Relaxed structures from a DFT study of interstitial C in Al2O3 (R-3c)

They can include metastable forms and reference structures, such as a clean host or a free molecule. Learned potentials proposed many of the starting structures, and made any amorphous part.

A periodic cell (Al32CO48, charge +3, atomic moments summing to 0.7 μB), relaxed in r2SCAN with forces of up to 0.50 eV/Å left:
81
Lattice="-4.7595 -8.2436 0 -9.5189 0 0 -4.7595 -2.7479 -8.6638" pbc="T T T"
Al -14.277 -8.199 -8.441
Al -9.491 -8.245 -8.442
Al -7.163 -4.124 -8.442
O -13.35 -9.583 -7.628
O -8.61 -9.626 -7.554
O -11.152 -8.353 -7.626
O -15.923 -8.336 -7.582
O -13.521 -6.745 -7.554
O -8.786 -6.749 -7.584
O -6.221 -5.48 -7.584
O -8.799 -4.195 -7.553
O -6.427 -2.628 -7.629
O -10.946 -5.527 -7.513
O -13.6 -4.221 -7.511
O -11.143 -2.575 -7.514
Al -11.896 -4.108 -6.984
Al -11.861 -6.919 -6.757
Al -7.137 -6.856 -6.76
Al -9.478 -2.671 -6.759
Al -4.831 -2.733 -6.757
Al -11.896 -9.604 -6.492
Al -16.639 -9.549 -6.253
Al -14.334 -5.496 -6.252
Al -9.477 -5.526 -6.253
O -12.58 -5.502 -5.486
O -10.354 -4.006 -5.491
O -12.759 -2.822 -5.488
O -14.998 -9.723 -5.416
O -10.352 -9.706 -5.36
O -12.581 -8.221 -5.361
O -7.861 -8.115 -5.417
O -15.205 -6.856 -5.417
O -10.447 -6.859 -5.414
O -7.864 -5.602 -5.416
O -5.485 -3.989 -5.415
O -7.995 -2.648 -5.36
Al -14.331 -8.215 -4.582
Al -9.474 -8.19 -4.581
Al -7.123 -4.165 -4.582
Al -11.896 -4.108 -4.372
Al -7.137 -6.855 -4.073
Al -11.856 -6.793 -4.074
Al -4.725 -2.801 -4.074
Al -9.591 -2.729 -4.074
Al -7.136 -1.36 -3.95
O -10.965 -8.212 -3.319
O -6.212 -8.235 -3.257
O -13.514 -6.968 -3.287
O -8.793 -6.966 -3.255
O -6.406 -5.365 -3.255
O -8.61 -4.078 -3.287
O -6.399 -2.861 -3.318
O -4.047 -1.276 -3.286
O -8.807 -1.249 -3.32
O -11.148 -5.353 -3.217
O -3.831 -4.132 -3.217
O -11.191 -2.836 -3.218
Al -9.484 -5.468 -2.4
Al -4.76 -5.518 -2.4
Al -2.406 -1.339 -2.4
Al -14.236 -8.288 -1.97
Al -9.586 -8.238 -1.97
Al -7.109 -4.045 -1.969
Al -11.897 -4.109 -1.804
O -12.55 -8.418 -1.106
O -7.913 -8.359 -1.116
O -10.254 -6.758 -1.09
O -5.449 -6.78 -1.118
O -12.81 -5.525 -1.062
O -8.049 -5.434 -1.116
O -10.214 -4.194 -1.062
O -5.491 -4.21 -1.089
O -3.146 -2.611 -1.063
O -7.839 -2.522 -1.104
O -10.425 -1.363 -1.089
O -5.781 -1.389 -1.105
C -7.137 -1.36 -0.793
Al -7.136 -6.857 -0.391
Al -11.868 -6.89 -0.203
Al -9.502 -2.695 -0.203
Al -4.8 -2.743 -0.204

A periodic cell (Al76CO114, charge +3, atomic moments summing to 0.7 μB), relaxed in r2SCAN with forces of up to 0.11 eV/Å left:
191
Lattice="7.1392 9.6176 4.3319 11.8987 -1.3739 -4.3319 -4.7595 10.9915 -4.3319" pbc="T T T"
O 7.837 8.133 -7.573
O 5.466 9.731 -7.579
O 8.069 10.971 -7.582
Al 7.116 9.618 -6.736
Al 7.107 6.876 -6.261
Al 4.774 11.016 -6.255
Al 9.505 10.988 -6.257
O 8.817 4.245 -5.415
O 6.212 5.494 -5.418
O 8.779 6.743 -5.446
O 4.024 6.755 -5.403
O 6.397 8.36 -5.409
O 3.818 9.607 -5.411
O 8.592 9.614 -5.422
O 11.163 10.849 -5.415
O 1.675 10.888 -5.379
O 6.407 10.886 -5.411
O 4.047 12.498 -5.411
O 8.788 12.475 -5.416
O 10.964 13.735 -5.412
O 6.236 13.787 -5.414
O 8.773 15.02 -5.413
O 11.07 5.584 -5.317
O 11.196 8.227 -5.317
Al 7.122 4.118 -4.574
Al 11.937 4.055 -4.584
Al 4.757 8.237 -4.567
Al 9.439 8.242 -4.583
Al 2.399 12.401 -4.568
Al 7.138 12.377 -4.577
Al 11.901 12.38 -4.574
Al -0.003 8.243 -4.49
Al 9.492 16.468 -4.533
Al 11.899 1.352 -4.084
Al 4.763 5.489 -4.093
Al 9.452 5.457 -4.083
Al -2.443 9.613 -4.075
Al 7.116 9.625 -4.084
Al 2.404 9.672 -4.075
Al 11.896 9.693 -4.083
Al 9.526 13.716 -4.088
Al 4.768 13.761 -4.093
Al 11.872 17.858 -4.093
Al 11.896 6.87 -3.887
O 7.885 2.879 -3.251
O 12.636 2.854 -3.258
O 5.687 4.126 -3.251
O 3.118 5.361 -3.255
O 12.663 5.363 -3.306
O 0.73 6.98 -3.258
O 10.208 6.959 -3.305
O -1.462 8.241 -3.257
O 8.049 8.237 -3.258
O 12.818 8.287 -3.306
O 0.725 9.509 -3.258
O 5.464 9.507 -3.25
O 10.446 12.339 -3.251
O 0.934 12.387 -3.255
O 12.626 13.619 -3.251
O 14.98 15.226 -3.255
O 8.074 0.026 -3.242
O 10.259 1.271 -3.244
O 10.46 4.145 -3.249
O 7.844 5.393 -3.249
O 5.463 6.988 -3.241
O 3.24 8.246 -3.247
O 10.255 9.476 -3.249
O -1.626 11.05 -3.247
O 3.122 11.127 -3.241
O 7.867 11.087 -3.244
O 12.644 11.118 -3.249
O 5.691 12.382 -3.247
O -1.648 13.604 -3.241
O 3.118 13.649 -3.247
O 7.881 13.601 -3.242
O 10.248 15.204 -3.238
O 5.493 15.252 -3.247
O 8.078 16.41 -3.186
O 12.794 16.486 -3.247
O 10.219 17.741 -3.247
Al 7.138 17.861 -2.736
Al 14.277 2.729 -2.401
Al 4.772 2.767 -2.41
Al 9.539 2.762 -2.403
Al 2.404 6.818 -2.422
Al -2.44 6.872 -2.422
Al 7.12 6.878 -2.401
Al 0.029 11.041 -2.422
Al 4.768 11.008 -2.404
Al 9.518 10.965 -2.403
Al 14.291 11.002 -2.401
Al 7.131 15.029 -2.405
Al 2.354 15.116 -2.41
Al 11.906 15.091 -2.41
Al 9.592 19.272 -2.405
Al -0.002 8.243 -2.059
Al 11.921 4.166 -1.961
Al 9.542 8.2 -1.961
Al 14.225 8.243 -1.961
Al 4.802 0.064 -1.908
Al 2.387 4.092 -1.929
Al 7.151 4.132 -1.92
Al 4.76 8.255 -1.925
Al 7.15 12.338 -1.923
Al 11.898 12.348 -1.92
Al 2.398 12.389 -1.929
Al 16.665 12.357 -1.925
Al 9.55 16.416 -1.908
Al -0.018 16.494 -1.92
Al 4.68 16.493 -1.907
O 6.435 16.488 -1.19
O 8.675 17.938 -1.192
O 6.3 19.154 -1.191
O 4.034 1.484 -1.071
O 1.456 2.736 -1.077
O 6.224 2.76 -1.086
O -0.728 4.01 -1.09
O 4.031 4.008 -1.086
O 8.816 4.046 -1.082
O 1.666 5.606 -1.114
O 6.409 5.618 -1.08
O 15.882 5.613 -1.082
O 11.198 5.718 -1.097
O 13.243 6.841 -1.097
O 3.811 6.888 -1.083
O 8.617 6.873 -1.082
O 11.248 8.05 -1.097
O 6.407 8.132 -1.084
O 15.875 8.126 -1.082
O 4.027 9.732 -1.09
O 8.819 9.687 -1.081
O 13.539 9.707 -1.082
O 10.992 10.949 -1.083
O 1.447 11.007 -1.115
O 6.22 10.988 -1.079
O 15.734 10.993 -1.085
O 8.797 12.227 -1.079
O 13.556 12.247 -1.08
O 4.038 12.26 -1.077
O 11.173 13.837 -1.086
O 1.649 13.854 -1.086
O 6.408 13.87 -1.079
O 3.834 15.118 -1.071
O 1.634 16.378 -1.086
O 1.524 8.171 -0.985
O 8.589 15.086 -1.048
O 4.008 17.991 -1.047
C 11.896 6.87 -0.799
Al 2.414 9.685 -0.252
Al 2.384 1.377 -0.236
Al 4.768 5.485 -0.242
Al 9.512 5.526 -0.201
Al 7.146 9.611 -0.245
Al 11.926 9.606 -0.202
Al 16.645 9.613 -0.246
Al 4.752 13.743 -0.236
Al 9.537 13.702 -0.236
Al 2.336 17.862 -0.236
Al 4.76 2.757 0.239
Al 2.443 6.832 0.249
Al 7.113 6.873 0.244
Al 4.774 11.004 0.247
Al 9.531 10.971 0.239
Al 14.292 11.01 0.244
Al 2.368 15.111 0.239
Al 7.171 15.062 0.256
O 5.479 4.237 1.081
O 3.303 5.472 1.083
O 8.041 5.504 1.094
O 5.46 6.764 1.08
O 10.17 6.779 1.147
O 3.075 8.361 1.083
O 7.835 8.354 1.09
O 12.682 8.41 1.146
O 5.665 9.624 1.088
O 10.459 9.598 1.085
O 3.105 10.891 1.073
O 7.874 10.861 1.085
O 12.642 10.892 1.094
O 5.498 12.495 1.082
O 10.259 12.456 1.085
O 8.072 13.714 1.091
O 3.317 13.756 1.091
O 5.518 15.051 1.085
Al 4.734 8.255 1.929
Al 9.448 8.289 1.927
Al 7.146 12.347 1.928
Al 7.107 9.619 2.408
O 6.187 8.248 3.253
O 8.805 9.496 3.253
O 6.403 11.099 3.253

A periodic cell (Al32CO48, charge +3, net moment 1 μB), relaxed in HSE06 with forces of up to 0.21 eV/Å left:
81
Lattice="-4.7595 -8.2436 0 -9.5189 0 0 -4.7595 -2.7479 -8.6638" pbc="T T T"
Al -14.275 -8.199 -8.439
Al -9.491 -8.247 -8.439
Al -7.165 -4.123 -8.439
O -13.348 -9.586 -7.626
O -8.608 -9.628 -7.554
O -11.156 -8.354 -7.624
O -15.922 -8.337 -7.581
O -13.52 -6.744 -7.554
O -8.788 -6.75 -7.581
O -6.22 -5.479 -7.581
O -8.802 -4.195 -7.553
O -6.426 -2.626 -7.625
O -10.945 -5.528 -7.512
O -13.601 -4.222 -7.51
O -11.141 -2.574 -7.512
Al -11.895 -4.108 -7.013
Al -11.862 -6.918 -6.752
Al -7.137 -6.856 -6.76
Al -9.478 -2.673 -6.753
Al -4.828 -2.733 -6.752
Al -11.897 -9.604 -6.487
Al -16.641 -9.55 -6.249
Al -14.331 -5.497 -6.248
Al -9.478 -5.523 -6.249
O -12.581 -5.507 -5.489
O -10.349 -4.004 -5.492
O -12.763 -2.819 -5.49
O -14.998 -9.723 -5.414
O -10.355 -9.705 -5.355
O -12.58 -8.223 -5.355
O -7.863 -8.116 -5.417
O -15.204 -6.857 -5.417
O -10.448 -6.86 -5.414
O -7.863 -5.6 -5.417
O -5.484 -3.989 -5.414
O -7.994 -2.645 -5.354
Al -14.33 -8.214 -4.582
Al -9.475 -8.191 -4.582
Al -7.124 -4.164 -4.583
Al -11.896 -4.109 -4.386
Al -7.137 -6.856 -4.074
Al -11.856 -6.795 -4.074
Al -4.727 -2.799 -4.074
Al -9.589 -2.729 -4.073
Al -7.137 -1.36 -3.938
O -10.965 -8.212 -3.322
O -6.212 -8.234 -3.257
O -13.515 -6.971 -3.284
O -8.793 -6.967 -3.256
O -6.406 -5.365 -3.257
O -8.607 -4.078 -3.285
O -6.398 -2.862 -3.321
O -4.049 -1.274 -3.284
O -8.807 -1.249 -3.32
O -11.15 -5.353 -3.221
O -3.83 -4.131 -3.222
O -11.19 -2.838 -3.222
Al -9.484 -5.468 -2.402
Al -4.761 -5.517 -2.402
Al -2.406 -1.34 -2.402
Al -14.235 -8.29 -1.969
Al -9.589 -8.237 -1.969
Al -7.107 -4.043 -1.969
Al -11.897 -4.109 -1.812
O -12.538 -8.434 -1.1
O -7.916 -8.358 -1.117
O -10.252 -6.755 -1.09
O -5.448 -6.782 -1.117
O -12.809 -5.524 -1.062
O -8.046 -5.432 -1.116
O -10.216 -4.192 -1.063
O -5.491 -4.212 -1.089
O -3.147 -2.613 -1.064
O -7.831 -2.503 -1.1
O -10.428 -1.363 -1.089
O -5.802 -1.391 -1.1
C -7.137 -1.361 -0.818
Al -7.137 -6.857 -0.391
Al -11.866 -6.888 -0.203
Al -9.504 -2.694 -0.203
Al -4.799 -2.745 -0.204

A periodic cell (Al32CO48, charge +3, net moment 1 μB), relaxed in DD-RSH-CAM with forces of up to 0.14 eV/Å left:
81
Lattice="-4.7595 -8.2436 0 -9.5189 0 0 -4.7595 -2.7479 -8.6638" pbc="T T T"
Al -14.275 -8.199 -8.438
Al -9.492 -8.246 -8.438
Al -7.164 -4.123 -8.438
O -13.346 -9.588 -7.623
O -8.609 -9.63 -7.554
O -11.158 -8.355 -7.621
O -15.925 -8.341 -7.578
O -13.518 -6.744 -7.553
O -8.79 -6.745 -7.579
O -6.215 -5.48 -7.579
O -8.802 -4.194 -7.553
O -6.426 -2.623 -7.623
O -10.943 -5.519 -7.494
O -13.594 -4.228 -7.492
O -11.15 -2.577 -7.494
Al -11.895 -4.107 -6.994
Al -11.857 -6.915 -6.751
Al -7.137 -6.856 -6.76
Al -9.483 -2.671 -6.752
Al -4.828 -2.738 -6.752
Al -11.896 -9.604 -6.489
Al -16.642 -9.552 -6.247
Al -14.329 -5.497 -6.246
Al -9.478 -5.521 -6.247
O -12.578 -5.506 -5.486
O -10.352 -4.002 -5.49
O -12.763 -2.823 -5.487
O -15 -9.722 -5.415
O -10.357 -9.708 -5.357
O -12.577 -8.224 -5.357
O -7.862 -8.115 -5.418
O -15.205 -6.857 -5.417
O -10.445 -6.858 -5.414
O -7.863 -5.6 -5.418
O -5.485 -3.991 -5.415
O -7.996 -2.642 -5.356
Al -14.329 -8.215 -4.585
Al -9.476 -8.192 -4.586
Al -7.124 -4.162 -4.586
Al -11.896 -4.108 -4.379
Al -7.137 -6.856 -4.075
Al -11.852 -6.798 -4.076
Al -4.732 -2.801 -4.076
Al -9.589 -2.723 -4.075
Al -7.137 -1.36 -3.95
O -10.961 -8.218 -3.34
O -6.208 -8.235 -3.261
O -13.513 -6.972 -3.285
O -8.795 -6.97 -3.26
O -6.408 -5.361 -3.261
O -8.608 -4.076 -3.286
O -6.406 -2.863 -3.34
O -4.051 -1.276 -3.285
O -8.805 -1.242 -3.339
O -11.153 -5.354 -3.222
O -3.828 -4.129 -3.223
O -11.189 -2.84 -3.223
Al -9.483 -5.467 -2.403
Al -4.761 -5.518 -2.403
Al -2.406 -1.339 -2.403
Al -14.236 -8.29 -1.975
Al -9.589 -8.237 -1.975
Al -7.106 -4.044 -1.975
Al -11.897 -4.109 -1.808
O -12.537 -8.438 -1.099
O -7.91 -8.359 -1.121
O -10.254 -6.758 -1.09
O -5.45 -6.776 -1.122
O -12.812 -5.52 -1.058
O -8.051 -5.437 -1.121
O -10.217 -4.197 -1.058
O -5.492 -4.209 -1.089
O -3.142 -2.611 -1.059
O -7.828 -2.501 -1.099
O -10.425 -1.363 -1.089
O -5.805 -1.39 -1.099
C -7.137 -1.361 -0.817
Al -7.137 -6.857 -0.394
Al -11.867 -6.888 -0.198
Al -9.503 -2.694 -0.198
Al -4.799 -2.745 -0.199

A periodic cell (Al32CO48, charge +3, net moment 1 μB), relaxed in HSE06 with forces of up to 0.14 eV/Å left:
81
Lattice="-4.7595 -8.2436 0 -9.5189 0 0 -4.7595 -2.7479 -8.6638" pbc="T T T"
Al -9.479 -8.25 -8.426
Al -14.271 -8.203 -8.426
Al -7.156 -4.132 -8.427
O -13.336 -9.586 -7.607
O -11.144 -8.365 -7.607
O -15.917 -8.35 -7.575
O -8.785 -6.748 -7.576
O -6.204 -5.484 -7.576
O -6.425 -2.631 -7.608
O -8.598 -9.639 -7.548
O -13.508 -6.745 -7.548
O -10.957 -5.506 -7.511
O -13.559 -4.222 -7.51
O -8.798 -4.199 -7.547
O -11.147 -2.611 -7.511
Al -11.887 -4.113 -6.892
Al -11.849 -6.922 -6.756
Al -7.129 -6.861 -6.755
Al -9.474 -2.675 -6.756
Al -4.822 -2.742 -6.756
Al -11.888 -9.609 -6.437
Al -16.635 -9.554 -6.248
Al -14.323 -5.504 -6.248
Al -9.466 -5.526 -6.248
O -12.572 -5.497 -5.474
O -10.351 -4.015 -5.475
O -12.745 -2.83 -5.474
O -14.996 -9.733 -5.417
O -7.856 -8.12 -5.414
O -15.196 -6.863 -5.414
O -10.441 -6.856 -5.417
O -7.853 -5.603 -5.413
O -5.469 -3.997 -5.417
O -10.333 -9.714 -5.338
O -12.575 -8.214 -5.337
O -7.999 -2.66 -5.339
Al -14.325 -8.223 -4.581
Al -9.469 -8.191 -4.582
Al -7.111 -4.168 -4.582
Al -11.888 -4.113 -4.338
Al -7.129 -6.861 -4.071
Al -11.853 -6.797 -4.077
Al -4.711 -2.801 -4.077
Al -9.581 -2.741 -4.076
Al -7.128 -1.364 -3.808
O -10.935 -8.186 -3.317
O -13.511 -6.974 -3.275
O -8.597 -4.087 -3.275
O -6.373 -2.9 -3.318
O -8.837 -1.251 -3.317
O -4.037 -1.276 -3.275
O -6.212 -8.236 -3.248
O -8.777 -6.965 -3.247
O -11.145 -5.363 -3.203
O -6.396 -5.379 -3.248
O -3.823 -4.131 -3.203
O -11.177 -2.843 -3.203
Al -9.48 -5.471 -2.392
Al -4.749 -5.52 -2.392
Al -2.398 -1.349 -2.392
Al -14.258 -8.277 -1.962
Al -9.55 -8.223 -1.961
Al -7.097 -4.082 -1.962
Al -11.888 -4.114 -1.778
C -7.129 -1.366 -1.355
O -12.582 -8.467 -1.067
O -7.899 -8.361 -1.101
O -10.244 -6.759 -1.078
O -5.446 -6.78 -1.103
O -8.042 -5.444 -1.102
O -5.481 -4.217 -1.077
O -7.772 -2.537 -1.067
O -10.421 -1.367 -1.077
O -5.793 -1.337 -1.068
O -12.8 -5.538 -1.048
O -10.199 -4.191 -1.047
O -3.147 -2.613 -1.048
Al -7.129 -6.861 -0.356
Al -11.858 -6.928 -0.198
Al -9.466 -2.68 -0.198
Al -4.821 -2.732 -0.198

A periodic cell (Al32CO48, charge +3, atomic moments summing to 0.7 μB), relaxed in r2SCAN with forces of up to 0.12 eV/Å left:
81
Lattice="-4.7595 -8.2436 0 -9.5189 0 0 -4.7595 -2.7479 -8.6638" pbc="T T T"
Al -9.501 -8.252 -8.428
Al -14.295 -8.205 -8.428
Al -7.179 -4.137 -8.428
O -13.363 -9.588 -7.608
O -15.939 -8.353 -7.573
O -11.164 -8.366 -7.607
O -8.807 -6.753 -7.574
O -6.228 -5.486 -7.574
O -6.447 -2.637 -7.609
O -8.623 -9.641 -7.545
O -13.531 -6.75 -7.545
O -10.98 -5.508 -7.512
O -13.583 -4.226 -7.511
O -8.818 -4.201 -7.543
O -11.171 -2.614 -7.512
Al -11.911 -4.116 -6.895
Al -11.871 -6.925 -6.757
Al -7.151 -6.864 -6.755
Al -9.498 -2.678 -6.757
Al -4.846 -2.747 -6.757
Al -11.911 -9.612 -6.444
Al -16.659 -9.556 -6.249
Al -14.347 -5.508 -6.248
Al -9.488 -5.53 -6.248
O -12.596 -5.502 -5.474
O -10.372 -4.018 -5.475
O -12.767 -2.834 -5.475
O -15.018 -9.735 -5.416
O -7.879 -8.123 -5.413
O -15.219 -6.866 -5.413
O -10.462 -6.862 -5.416
O -7.877 -5.608 -5.412
O -5.494 -4 -5.416
O -10.358 -9.718 -5.341
O -12.597 -8.219 -5.34
O -8.017 -2.66 -5.339
Al -14.348 -8.224 -4.58
Al -9.49 -8.197 -4.58
Al -7.136 -4.174 -4.579
Al -11.911 -4.117 -4.342
Al -7.152 -6.865 -4.07
Al -11.877 -6.8 -4.076
Al -4.734 -2.804 -4.075
Al -9.605 -2.745 -4.075
Al -7.153 -1.37 -3.825
O -10.961 -8.193 -3.316
O -13.534 -6.975 -3.277
O -8.623 -4.092 -3.277
O -6.397 -2.901 -3.314
O -8.857 -1.255 -3.315
O -4.057 -1.281 -3.277
O -6.237 -8.241 -3.249
O -8.801 -6.968 -3.248
O -11.168 -5.365 -3.204
O -6.417 -5.383 -3.249
O -3.845 -4.135 -3.204
O -11.2 -2.849 -3.204
Al -9.505 -5.475 -2.39
Al -4.771 -5.522 -2.39
Al -2.42 -1.354 -2.39
Al -14.28 -8.28 -1.961
Al -9.573 -8.229 -1.961
Al -7.122 -4.087 -1.961
Al -11.911 -4.118 -1.777
C -7.152 -1.37 -1.355
O -12.612 -8.46 -1.062
O -7.921 -8.364 -1.101
O -10.266 -6.764 -1.078
O -5.471 -6.784 -1.102
O -8.064 -5.45 -1.101
O -5.506 -4.222 -1.077
O -7.802 -2.554 -1.063
O -10.443 -1.37 -1.077
O -5.801 -1.341 -1.063
O -12.821 -5.543 -1.049
O -10.223 -4.193 -1.049
O -3.172 -2.618 -1.05
Al -7.152 -6.866 -0.353
Al -11.881 -6.931 -0.198
Al -9.489 -2.685 -0.197
Al -4.844 -2.737 -0.197
